Computed values

Formula & Symmetry & Theory & Remark & Result & measured \\
\hline
LiFeIO6 & P312 & r2SCAN meta-GGA & - & volume 11 Å³ per atom & - \\
tetragonal W11B4P4 & P-4m2 & r2SCAN meta-GGA & - & shear modulus 159 GPa; Young's modulus 404 GPa & - \\
orthorhombic Cr2F5 & Cmmm & DFT (PBE) & - & volume 15 Å³ per atom & Cr2F5 (C2/c): volume = 12.87 Å³/atom (diffraction) \\
Ir3Si & I4/mcm & r2SCAN meta-GGA & - & density 18.31 g/cm³; energy above competing phases 29 meV/atom; cohesive energy 6.91 eV/atom; states at Fermi level 0.58 per eV per atom & density = 18.52 g/cm³ (SeTl type) \\
B3 AlSb & - & r²SCAN+rVV10 & - & density 4.23 g/cm³; energy above competing phases -238 meV/atom; cohesive energy 3.51 eV/atom & density = 4.22 g/cm³ (zincblende), cohesive energy = 3.52 eV per atom \\
triclinic Co2F7 & P-1 & r²SCAN+U & - & largest atomic moment 3.30 μB; magnetisation 0.96 T & - \\
NaCaVF5 & C2/m & r2SCAN meta-GGA & - & volume 14 Å³ per atom & - \\
rhombohedral MgNiCo3O8 & R-3m & r2SCAN meta-GGA & the magnetic order is undecided & largest atomic moment 0.72 μB; magnetisation 0.09 T; size of the spin polarisation at Fermi level 100 %; lead of parallel spins over the best other order -21.6 meV per magnetic atom & - \\
SrPdGe2As & I4mm & r2SCAN meta-GGA & - & net moment 0.0 μB per atom & - \\
trigonal Cr2V3Se6 & P-31m & r2SCAN meta-GGA & - & density 5.83 g/cm³; energy above competing phases 45 meV/atom; cohesive energy 4.21 eV/atom & - \\
orthorhombic U2NSe2 & Pnma & r²SCAN+rVV10 & - & net moment 1.0 μB per atom & - \\
tetragonal LiYBi2 & P4/nmm & r2SCAN meta-GGA & - & energy of formation -0.7 eV per atom & - \\